Simulation summary

| formula | space group | system | functional | remark | result | observed |
|---|---|---|---|---|---|---|
| cubic Ca-Cu-In compound CaCu₄In | F4̄3m, #216 | - | DFT-r2SCAN | - | volume 15.5 Å^3/atom | - |
| Rh2Cu | I4/mmm | - | DFT-r2SCAN | - | ab-plane electron-phonon resistivity at 300 K 14.49 μΩ cm; c-axis electron-phonon resistivity at 300 K 14.16 μΩ cm; electron-phonon coupling constant λ 0.479; conduction-electron mean free path at 300 K 4.416 nm | - |
| Zr3S2Se4 | P3m1 | - | r2SCAN+rVV10 | - | lowest zone-centre optic mode frequency (negative when imaginary) 21.76 cm⁻¹ | - |
| orthorhombic V-Al-Zn compound V₂Al₃Zn₃ | C222, #21 | - | HSE03 | - | magnetization M 0.38 μB/atom | - |
| rhombohedral Ta-Ti-Nb compound Ta₂TiNb₃ | R3̄m, #166 | - | DFT-r2SCAN | - | near-Fermi-level density of states (DOS, window half-width ≈ 0.2 eV) 1.049 states/eV per atom | - |
| orthorhombic ordered Sn₀.₂₅Si₀.₂₅Ge₀.₅ | Pmm2, #25 | [100] axis strained uniaxially by -2.4% | DFT-HSE06 | - | calculated energy gap 0.00 eV | - |
| cubic Y-Hf-Pd-Cu compound YHfPdCu | F4̄3m, #216 | - | MS1 | - | near-Fermi-level density of states (DOS, window half-width ≈ 0.2 eV) 0.685 states/eV per atom; mean carrier speed at the Fermi energy 3.731 10⁵ m/s | - |
| trigonal strontium ruthenium oxide SrRu₂O₆ | P3̄1m, #162 | - | rVV10 | without LO-TO splitting | ω_max(Γ) 631 cm⁻¹ | highest zone-centre phonon = 632.5 cm⁻¹ (layered hexagonal, Ru honeycomb, powder, 300 K, polarized Raman) |
| trigonal ordered Hf₀.₅Zr₀.₅Se₁.₅Te₀.₅ | P3m1, #156 | - | DFT-r2SCAN | - | near-Fermi-level density of states (DOS, window half-width ≈ 0.2 eV) 0.134 states/eV per atom | - |
| tetragonal yttrium lutetium vanadium oxide YLuV₂O₈ | I4̄m2, #119 | - | DFT-r2SCAN | - | lowest zone-centre optic mode frequency (negative when imaginary) 93.95 cm⁻¹ | - |
| trigonal barium calcium arsenide BaCa₂As₂ | P3̄m1, #164 | using the BaCa₂P₂ cell parameters | DFT-PBEsol | doubtful | orientationally averaged electronic relative permittivity εr,∞ 7.741; long-wavelength refractive index n∞ averaged over polarisation directions 2.782 | - |
| tetragonal ordered Co₂NiAl₂.₅In₀.₅ | I4/mmm, #139 | - | HISS | - | near-Fermi-level density of states (DOS, window half-width ≈ 0.4 eV) 0.211 states/eV per atom; enthalpy of mixing ΔH_mix from the P4/mmm end members Co₂NiAl₃ and Co₂NiIn₃ 123.8 meV per atom | - |
| La4RuZn | Cmmm | - | DFT-PBEsol | - | volume 33.5 Å^3/atom | - |
| rhombohedral ZrGe₂N₄ | R3m, #160 | - | DFT-PBEsol | without LO-TO splitting | ω_max(Γ) 854 cm⁻¹ | - |
| HfNiCuIn | F-43m | - | SCAN+rVV10 | - | ΔEf -0.38 eV/atom | - |
| CaMoO4 | P2/c | - | DFT-HSE06 | - | calculated energy gap 4.54 eV | CaMoO4 (I41/a): band gap = 3.87 eV (powder, optical band gap) |
| tetragonal B₃N₂P | I4̄m2, #119 | - | DFT-r2SCAN | - | lattice constant a 2.785 angstrom; c 11.86 angstrom; calculated density 3.299 g/cc; mean NN distance 1.676 angstrom; shortest B–neighbor distance in the first coordination shell 1.636 angstrom; longest B bond length in the first coordination shell 1.642 angstrom | - |
| orthorhombic Ag₃NbS₂Se₂ | Cmm2, #35 | - | optB88-vdW | doubtful: it includes the strain energy of another functional's geometry | ΔEf -0.46 eV/atom | - |
| LiThNTe | R-3m | - | optB88-vdW | - | CBM effective mass 0.47 m₀ | - |
| tetragonal Mo-Nb compound Mo₅Nb₃ | P4/mmm, #123 | - | PET-OMAD-S (machine-learned potential) | - | lowest zone-centre optic mode frequency (negative when imaginary) 67.99 cm⁻¹ | - |
| orthorhombic Y-Ni-Al compound YNi₃Al₂ | Cmmm, #65 | - | LAK | - | near-Fermi-level density of states (DOS, window half-width ≈ 0.2 eV) 0.713 states/eV per atom | - |
| NiCu3 | P4/mmm | - | PET-OMat-S (machine-learned potential) | - | ΔE relative to I4/mmm -0.22 meV per atom | - |
| tetragonal GeSi₂ | I4₁/amd, #141 | - | SCAN | - | volume 20.7 Å^3/atom | - |
| rhombohedral cesium niobium chloride CsNbCl₆ | R3̄, #148 | - | DFT (LDA) | - | lowest zone-centre optic mode frequency (negative when imaginary) 56.57 cm⁻¹ | - |
| orthorhombic Si₇C | Pmm2, #25 | [100] axis strained uniaxially by -1.6% | LAK | - | energy difference ΔE with respect to the unstrained lattice 2.993 meV per atom; axial stress under uniaxial loading (tensile positive) -3.396 GPa | - |
| HfPdAl2 | P4/mmm | - | SevenNet-0 (machine-learned potential) | - | elastic stiffness coefficient c44 65.74 GPa; Poisson's ratio (Voigt–Reuss–Hill average) 0.344; speed of sound (longitudinal, polycrystalline) 4.801 km/s; polycrystalline shear wave velocity 2.343 km/s; ΘD (elastic) 306.1 K | - |
| Ta3Ag | Pm-3n | - | DFT-HSE06 | - | volume 17.8 Å^3/atom | - |
| scheelite CaWO₄ | - | - | r2SCAN+D3(BJ) | - | volume 12.8 Å^3/atom | volume = 13.04 Å³/atom (298 K, diffraction) |
| monoclinic ordered Cs₀.₅Na₀.₅InBr₂ | P2/m, #10 | - | DD-PBE0 | - | calculated direct gap Eg,dir 3.624 eV | - |
| orthorhombic ordered Cd₀.₇₅Zn₀.₂₅S | Amm2, #38 | - | DFT-PBEsol | - | calculated direct gap Eg,dir 1.114 eV | - |
| gamma′-GaSe | R-3m | - | HSE06+D3 | - | calculated direct gap Eg,dir 1.755 eV | GaSe (P-6m2): smallest direct gap = 2.13 eV (10 K, quoted from Cingolani 1988) |
| rhombohedral RbClF₂ | R3̄m, #166 | - | DFT-PBEsol | - | εs 5.9 | - |